First-principles data

Q: What does r²SCAN give for Ca4Cu3NiV4O16(OH)4 (space group P-1) (remark: the magnetic order is undecided)?
A: The maximum local magnetic moment is 1.62 μ_B, the volume magnetization μ_0M is 0.03 T and the ferromagnetic stabilization energy relative to the lowest competing magnetic order is -1 meV per magnetic atom.

Q: What does Meep, on r²SCAN give for hexagonal YMgGa (space group No. 194) (gap: HSE06)?
A: The mask's best-focus shift between two pitches is 16.2 nm and the dense L/S contrast of the mask is 93.1 %.

Q: What does r²SCAN give for rhombohedral magnesium hexafluorogermanate (space group No. 148) (temperature: 300)?
A: The largest eigenvalue of κ_lat (r2SCAN, phonon BTE, T = 300 K) is 9.52 W/mK, the mean κ_lat at 300 K with no phonon–isotope scattering (r2SCAN phonon BTE) is 7.92 W/mK, the relative weight of four-phonon processes in the scattering of heat-conducting phonons at 300 K (r2SCAN Boltzmann transport) is 13.0 %, the phonon MFP at 50% of cumulative κ_L at 300 K from the Boltzmann transport equation with r2SCAN is 27.7 nm, the a-axis lattice thermal conductivity at 300 K (r2SCAN, phonon BTE) is 7.04 W/mK and the b-axis κ_l at T = 300 K obtained by solving the BTE with the r²SCAN functional is 7.04 W/mK.

Q: What does HSE give for BaMg4SnSb2 (space group R-3m)?
A: The computed E_gap is 0.7 eV.

Task: estimate the r²SCAN+rVV10 result for orthorhombic Zn2InPS2 (space group No. 29).
Answer: mean atomic volume 21 Å^3/atom

Q: What does r²SCAN+rVV10 give for monoclinic SbAsTe3 (space group No. 12)?
A: The formation energy is -0.1 eV per atom.

Q: What does r²SCAN give for tetragonal Ti4MoC5 (space group No. 87) (spin-orbit: if heavy)?
A: The ω_log (r2SCAN, with any SOC correction) is 26.5 meV, the clean-limit London penetration depth (r2SCAN, with any spin-orbit correction) is 58 nm, the ξ_clean (r²SCAN, incl. spin-orbit coupling correction, if any) is 73 nm, the superconducting gap variation across the Fermi surface (r2SCAN, SOC-corrected where applicable) is 59 % and the λ⟨ω²⟩ (r2SCAN, with any SOC correction) is 1212 meV².

Q: What does Boltzmann equation in r²SCAN+U give for rhombohedral ZnNiGe2O6 (space group No. 146) (temperature: 300)?
A: The mean phonon Γ/ω at 300 K (r2SCAN+U BTE) is 1.55 % and the relative contribution of phonon coherences to the lattice thermal conductivity at 300 K (BTE, r2SCAN+U) is 2.90 %.

Task: estimate the r²SCAN+rVV10 result for tetragonal Zn2AuGaTe4 (space group No. 121) (temperature: 300).
Answer: largest eigenvalue of κ_lat (r2SCAN, phonon BTE, T = 300 K) 1.77 W/mK, mean κ_lat at 300 K with no phonon–isotope scattering (r2SCAN phonon BTE) 1.64 W/mK, relative weight of four-phonon processes in the scattering of heat-conducting phonons at 300 K (r2SCAN Boltzmann transport) 28.9 %, phonon MFP at 50% of cumulative κ_L at 300 K from the Boltzmann transport equation with r2SCAN 25.5 nm, a-axis lattice thermal conductivity at 300 K (r2SCAN, phonon BTE) 1.77 W/mK and b-axis κ_l at T = 300 K obtained by solving the BTE with the r²SCAN functional 1.77 W/mK

Task: estimate the r²SCAN+U result for monoclinic cupric oxide (space group No. 15).
Answer: G-modulus 30 GPa and Young's modulus 84 GPa

Task: estimate the r²SCAN result for rhombohedral Li2Zr2N3 (space group No. 166).
Answer: magnetic moment per atom 0.0 μB per atom

Task: estimate the r²SCAN+rVV10 result for the (010) surface of orthorhombic NaPrSnSe3 (space group No. 44).
Answer: surface energy per unit area 0.7 J m⁻²

Task: estimate the HSE result for OsS2 (space group Pnnm).
Answer: computed min. direct gap 1.13 eV

Q: What does Meep, on r²SCAN+rVV10 with the gap of HSE06 give for trigonal ScHfIrPtSb2 (space group No. 156)?
A: The wire-grid polarizer extinction ratio at 248 nm is 41.9 dB and the transmittance of the wire-grid polariser at a wavelength of 248 nm is 40 %.

Q: What does Boltzmann equation in PET-MAD, on a structure that the potential relaxed and DFT didn't give for CaMg2P2 (space group P-3m1) (temperature: 300)?
A: The fractional contribution of the wave-like channel to κ_ph at T = 300 K from the BTE using a machine-learning potential (MLP) is 1.34 %, the relative weight of the four-phonon channel in the scattering of phonons that carry heat, from MLIP-based Boltzmann transport at 300 K is 6.4 %, the Λ_50 at 300 K (phonon BTE, MLIP) is 30.5 nm, the lattice thermal conductivity κ_a at 300 K (Boltzmann transport, ML potential) is 8.56 W/mK, the MLIP-BTE κ_l ∥ b at 300 K is 8.56 W/mK and the κ_L,c(300 K) from MLIP + phonon BTE is 7.01 W/mK.

Q: What does HSE give for orthorhombic In4S3 (space group No. 58)?
A: The computed E_gap is 1.1 eV.

Q: What does r²SCAN give for the (10-11) surface of hexagonal scandium arsenide (space group No. 194)?
A: The surface energy per unit area is 1.2 J m⁻².

Task: estimate the r²SCAN result for Li2ZrTiPt2Ga2 (space group R3m).
Answer: incompressibility 144 GPa

Q: What does r²SCAN give for the (010) surface of monoclinic FeCoGe2 (space group No. 4)?
A: The surface energy per unit area is 1.2 J m⁻².

When SbOCl (P21/c) is measured, the volume is 22.66 Å³/atom (diffraction).
Q: What does r²SCAN+rVV10 give for monoclinic antimony oxychloride (space group No. 14)?
A: The mean atomic volume is 22 Å^3/atom.

Task: estimate the r²SCAN result for hexagonal GaZr3N2 (space group No. 194).
Answer: formation energy -1.5 eV per atom

Task: estimate the r²SCAN+rVV10 result for tetragonal InAlTe2 (space group No. 122).
Answer: magnetic moment per atom 0.0 μB per atom

Q: What does r²SCAN give for tetragonal BaLa6In (space group No. 123)?
A: The mean atomic volume is 37 Å^3/atom.

Q: What does strained cells' stresses (r²SCAN+rVV10) give for tetragonal Ag2CdGeTe4 (space group No. 82) (temperature: 600, bands: hse06, carriers: electrons, doping: 19)?
A: The longitudinal modulus M passed to AMSET is 64 GPa.

Task: estimate the r²SCAN result for LiTlSe (space group P3m1).
Answer: ε_∞ (r2SCAN) 7.48

Task: estimate the an independent-particle absorption spectrum (r²SCAN+rVV10, shifted to HSE06's gap) result for Ba3CdTe5 (space group P63/m).
Answer: computed absorption onset relative to the band gap 0.45 eV, birefringence value (Δn) at λ = 589 nm 0.255 and index of refraction n for 589 nm light 2.97

Task: estimate the Boltzmann equation in PET-MAD, on a structure that the potential relaxed and DFT didn't result for hexagonal CuRhO2 (space group No. 194) (temperature: 300, grain: 1000).
Answer: average lattice thermal conductivity at 300 K from the Boltzmann transport equation with a machine-learned potential 62.98 W/mK, MLIP-BTE lattice thermal conductivity κ_L in the best-conducting direction at 300 K 66.99 W/mK, lattice thermal conductivity along the least conductive direction at 300 K (BTE, machine-learned potential) 54.97 W/mK, lattice thermal conductivity anisotropy ratio κ_max/κ_min at 300 K (BTE, machine-learned potential) 1.22, mean lattice contribution to the thermal conductivity at 300 K with all elements monoisotopic (Boltzmann equation, machine-learnt potential) 64.70 W/mK and mean relative phonon linewidth at 300 K (BTE, machine-learning potential) 1.10 %

Measurements on As2S3 (phase not stated) find an electronic permittivity of 7.5.
Task: estimate the r²SCAN result for anorpiment (As2S3) (space group P-1).
Answer: ε_∞ (r2SCAN) 6.10

In experiments on Cu2WO4 (P1), the band gap is 1.97 eV (powder, diffuse reflectance).
Q: What does r²SCAN+U give for Cu2WO4 (space group I41/a)?
A: The computed E_gap is 3.0 eV.

Q: What does r²SCAN give for the (103) surface of tetragonal Nb3W (space group No. 123)?
A: The E_vac − E_F is 4.0 eV.

Task: estimate the r²SCAN result for tetragonal LaCoN2 (space group No. 122).
Answer: G-modulus 44 GPa and Young's modulus 121 GPa

Task: estimate the r²SCAN result for monoclinic K2NaTlZn6O8 (space group No. 4).
Answer: computed E_gap 2.2 eV